Simulation summary

Task: estimate the DFT-PBEsol result for dolomite-type Mg0.5Cd0.5CO3.
Answer: crystallographic density Dx 4.139 g/cm³, average nearest-neighbor distance ⟨dNN⟩ 1.474 Å, a-axis lattice constant 4.802 Å, c lattice constant 15.47 Å, average distance from Cd to its 6 nearest neighbors 2.315 Å and average distance from Mg to its 6 nearest neighbors 2.080 Å
In the lab, it shows a = 4.777, c = 15.641 Å (diffraction).

Q: What does DFT-PBEsol give for InAl2P3 (I-4m2) (remark: without LO-TO splitting)?
A: The maximum zone-center phonon frequency (no LO-TO splitting) is 428 cm-1.

Task: estimate the HSE06@PBE result for cubic CsO4Cl.
Answer: theoretical bandgap energy 7.48 eV

Task: estimate the DFT-r2SCAN result for AgCuPt (F-43m).
Answer: electrical resistivity at 300 K 11.7 uOhm cm

Task: estimate the TPSS result for ordered Hf0.25Zr0.25Ti0.5N (P4/mmm, tetragonal).
Answer: E_f -1.79 eV atom⁻¹

Task: estimate the PET-OMAD-S (machine-learned potential) result for CaCl2 (Fm-3m).
Answer: volume per atom 24.2 A^3/atom
Measurements on CaCl2 (Pnnm) find a volume of 28.09 Å³/atom (diffraction).

Q: What does DFT-PBEsol give for Cu1 Ru2 Ti1 (P4/mmm, tetragonal)?
A: The DOS near EF (about ±0.2 eV) is 1.095 states/eV per atom, the Fermi velocity averaged over the Fermi surface is 2.846 10⁵ m/s, the Hill-averaged shear modulus GH is 82.68 GPa, the Young's modulus (Voigt–Reuss–Hill average) is 222.4 GPa, the C11 is 378.6 GPa and the C12 is 112.1 GPa.

Task: estimate the HSE06@PBE result for Al1 B1 P2 (P3m1, trigonal).
Answer: theoretical direct band gap 2.112 eV

Task: estimate the SevenNet-l3i5 (machine-learned potential) result for Zr2Ga (I4/mcm).
Answer: volume per atom 20.5 A^3/atom
In experiments on it, the volume is 20.39 Å³/atom (diffraction).

Q: What does DFT-r2SCAN give for rock-salt SnAs (uniaxial ε_[001] = +2%, ε⊥ = 0)?
A: The basal-plane ρλ is 9.641 10⁻¹⁶ Ω m², the c-axis resistivity scaling figure of merit (ρ0λ) is 9.779 10⁻¹⁶ Ω m², the elastic strain energy is 4.385 meV atom⁻¹ and the applied uniaxial stress (σ > 0 for tension) is 2.795 GPa.

Task: estimate the DFT-r2SCAN result for ScC2 (P6/mmm).
Answer: E_f 0.37 eV atom⁻¹

Task: estimate the rev-vdW-DF2 result for CuAu-ordered In0.5Ga0.5P (+3% biaxial strain parallel to (001)).
Answer: theoretical bandgap energy 0.56 eV
In the lab, unstrained In0.5Ga0.5P (alloy, F-43m) shows a band gap of 1.98 eV.

Q: What does DFT-PBEsol give for IrO2 (P42/mnm) (+1.6% biaxial strain in the (001) plane)?
A: The relative change in the (001) interplanar spacing is -1.052 %.

Task: estimate the DFT-PBEsol result for Ca2PCl (R-3m).
Answer: E_f -1.70 eV atom⁻¹

Task: estimate the DFT-PBEsol result for CaGaSiH (P3m1).
Answer: Hill-averaged shear modulus GH 45.41 GPa, Young's modulus (Voigt–Reuss–Hill average) 108.5 GPa, C11 164.2 GPa, C12 45.88 GPa, C13 24.23 GPa and C33 69.45 GPa

Q: What does DFT-PBEsol give for CsCl-type BePd?
A: The θD^el is 431.2 K.

Task: estimate the DFT-PBEsol result for CsCl-type ScAg (ε_[001] = +3%, uniaxial).
Answer: volume per atom 19.4 A^3/atom
Experimentally, unstrained ScAg (Pm-3m) has a volume of 19.86 Å³/atom (diffraction).

Q: What does DFT-PBEsol give for Ag2 Au1 Pd1 (P-6m2, hexagonal) (using the AuAg2In cell parameters)?
A: The theoretical bandgap energy is 0.00 eV.

Q: What does DFT-PBEsol give for ZnGeN2 (R-3m) (+1.2% biaxial strain in the (0001) plane)?
A: The volume per atom is 9.7 A^3/atom.
As measured, unstrained ZnGeN2 (Pna21) has a volume of 11.40 Å³/atom (diffraction).

Q: What does DFT-PBEsol give for L12 TiPd3 (Pm-3m) (-1.6% uniaxial strain along [001])?
A: The Fermi velocity averaged over the Fermi surface is 2.567 10⁵ m/s, the Drude plasma energy ħω_p averaged over directions is 2.635 eV, the ab-plane unscreened plasma frequency is 2.671 eV, the bare c-axis plasma frequency ωp,c is 2.560 eV, the ρ0λ averaged over transport directions is 32.04 10⁻¹⁶ Ω m² and the basal-plane ρλ is 32.04 10⁻¹⁶ Ω m².

Q: What does DFT-PBE give for C2 Nb1 W1 (Pmm2, orthorhombic) (remark: doubtful: it includes the strain energy of another functional's geometry)?
A: The E_f is -0.19 eV atom⁻¹.

Q: What does DFT-PBE give for La1 Ni2 Si2 (I4/mmm, tetragonal)?
A: The DOS near EF (about ±0.2 eV) is 0.768 states/eV per atom.

Q: What does DFT-PBEsol give for ZrSiC2 (P3m1) (-3% biaxial strain in the (0001) plane)?
A: The Hill-averaged shear modulus GH is 33.01 GPa, the Young's modulus (Voigt–Reuss–Hill average) is 93.43 GPa, the C11 is 310.5 GPa, the C12 is 98.76 GPa and the C13 is 134.7 GPa.

Task: estimate the SevenNet-0 (machine-learned potential) result for NiCl (Fm-3m).
Answer: E_f 0.03 eV atom⁻¹

Task: estimate the DFT-PBEsol result for Ir1 Mo1 Ta1 W1 (F-43m, cubic).
Answer: volume per atom 15.6 A^3/atom

Task: estimate the DFT-PBEsol result for Al1 Sc2 (P6_3/mmc, hexagonal).
Answer: DOS near EF (about ±0.2 eV) 1.248 states/eV per atom, Drude plasma energy ħω_p averaged over directions 3.081 eV, ab-plane unscreened plasma frequency 2.589 eV, bare c-axis plasma frequency ωp,c 3.882 eV, ρ0λ averaged over transport directions 12.78 10⁻¹⁶ Ω m² and basal-plane ρλ 17.98 10⁻¹⁶ Ω m²

Q: What does HSE06@PBE give for Cl1 Na1 (at a pressure of 2 GPa)?
A: The theoretical direct band gap is 6.781 eV.
Measurements on Cl1 Na1 (Cl1 Na1 structure, Fm-3m) at ambient pressure find a band gap of 8.5 eV (approximate value).

Task: estimate the DFT-PBEsol result for rock-salt TiN (Fm-3m) (-2% uniaxial strain along [111]).
Answer: volume per atom 9.2 A^3/atom
In the lab, unstrained TiN (Fm-3m) shows a volume of 9.51 Å³/atom (diffraction).

Task: estimate the PET-OMAD-S (machine-learned potential) result for V (Im-3m).
Answer: volume per atom 12.9 A^3/atom
As measured, V (Im-3m) has a volume of 13.86 Å³/atom (diffraction).

Task: estimate the DFT-PBEsol result for NiAs-type IrSn (P6_3/mmc, hexagonal) (+0.8% biaxial strain parallel to (0001)).
Answer: a-axis lattice constant 4.012 Å, c lattice constant 5.558 Å, crystallographic density Dx 13.33 g/cm³, average nearest-neighbor distance ⟨dNN⟩ 2.701 Å, shortest center-to-vertex distance in the Ir coordination polyhedron 2.701 Å and maximum first-shell bond length around iridium 2.779 Å
When unstrained IrSn (NiAs type, P63/mmc) is measured, a = 3.988, c = 5.567 Å (298 K).

Q: What does PET-OMAD-S (machine-learned potential) give for 2H-AgGaO2?
A: The bulk modulus K is 148 GPa.
Experiment gives AgGaO2 (delafossite, R-3m) a bulk modulus of 172 GPa (powder, high-pressure X-ray diffraction).

Q: What does PBE0 give for delafossite LaCuO2 (R-3m)?
A: The theoretical bandgap energy is 4.52 eV.